At the DFT (PBEsol) level, ScGaCO in R3̄m, #166 shows a lowest optical phonon frequency at Γ (imaginary shown as negative) of 101.1 1/cm.
At the hybrid DFT (HSE06) level, LaSeF in P4/nmm, #129 (at the lattice parameters of YSeF) shows a calculated VBM–CBM gap of 1.28 eV. Experiment gives unstrained LaSeF (P4/nmm) a band gap of 2.2 eV.
At the DFT (PBEsol) level, PbSnSSe in R3m, #160 (+0.8% isotropic strain within the (0001) plane) (remark: without LO-TO splitting) shows a top zone-centre optical mode of 222 1/cm.
At the hybrid DFT (HSE06) level, ZrSiSe in P4/nmm, #129 shows a calculated VBM–CBM gap of 0.00 eV.
According to AFQMC, SeS₃ in P1, #1 has an energy of cohesion of 2.827 eV atom⁻¹.
At the vdW-DF3-opt2 level, BaYZn₂Ge₂ in P3̄m1, #164 (remark: doubtful: it includes the strain energy of another functional's geometry) shows a formation energy from the elements of -0.63 eV atom⁻¹.
According to DFT (PBEsol), BaSb₂B₂O₇ in R32, #155 has a lowest optical phonon frequency at Γ (imaginary shown as negative) of 63.16 1/cm, an average ε∞ of 4.349, a long-wavelength index of refraction (isotropic average) of 2.085 and a ne − no of -0.294.
At the rVV10 level, Zr₃S₅Se in R3, #146 shows a mean atomic volume of 23.6 Å^3/atom.
At the MACE-MPA-0 (machine-learned potential) level, CaCuPtSi₂ in I4̄m2, #119 shows a bulk modulus of 102 GPa.
At the DFT (PBEsol) level, Lu₂C₃N₆ in R3̄c, #167 (-0.8% [11̄00] uniaxial strain) shows a mean atomic volume of 15.0 Å^3/atom. Experimentally, unstrained Lu2C3N6 (R-3c) has a volume of 15.13 Å³/atom (293 K, diffraction).
According to SevenNet-l3i5 (machine-learned potential), CrPb₃SeTe₃ in R3m, #160 has a C44 of 30.79 GPa, a νH of 0.296, a longitudinal sound speed in the polycrystalline material of 2.934 km/s, a speed of sound (shear waves, polycrystal) of 1.581 km/s and a θD^el of 167.6 K.
According to DFT (r2SCAN), In₅NAs₃Sb in R3m, #160 (at 2 gigapascals) has a mean atomic volume of 26.1 Å^3/atom.
According to hybrid DFT (HSE06), MgCu₂SiS₂Se₂ in Fmm2, #42 has a formation energy from the elements of -0.77 eV atom⁻¹.
According to DFT (r2SCAN), Ba₂CaSb₂ in P3̄m1, #164 has a formation energy from the elements of -1.17 eV atom⁻¹.
According to DFT (PBEsol), BaLaHf₂O₆ in P4/mmm, #123 has a mean atomic volume of 14.1 Å^3/atom.
At the rVV10 level, K₄SSe in C2/m, #12 shows a θD^el of 169.0 K.
According to DFT (PBEsol), IrSi in P4/nmm, #129 has a mean atomic volume of 13.7 Å^3/atom. As measured, IrSi (Pnma) has a volume of 13.99 Å³/atom (diffraction).
According to hybrid DFT (HSE06), SrNiSn₂Si in I4mm, #107 has a bulk modulus of 74 GPa.
At the DFT (r2SCAN) level, SnGe₂C in R3m, #160 shows a formation energy from the elements of 0.45 eV atom⁻¹.
At the rVV10 level, ZrTa₃Ge₄Te₄ in I4mm, #107 shows a C33 of 51.65 GPa, a C44 of 11.66 GPa, a highest phonon frequency at q = 0 for the cell used in the calculation of 265.7 1/cm and a νH of 0.264.
At the PET-OMat-S (machine-learned potential) level, CoPd5 in P-62m shows a formation energy from the elements of 0.03 eV atom⁻¹.
At the DFT (PBEsol) level, Zr₃Pt₆Fe₂Co in C2/m, #12 shows a bulk modulus of 224 GPa.
At the PET-OMAD-S+D3(BJ) (machine-learned potential) level, LiNbO3-type ZnSnO₃ (+1% isotropic strain within the (112̄0) plane) shows a strain energy of 1.924 meV per atom and a mean in-plane stress σ∥ (positive = tensile) of 2.716 GPa.
According to DFT (r2SCAN), HfCuCd in P4/nmm, #129 has a calculated VBM–CBM gap of 0.00 eV.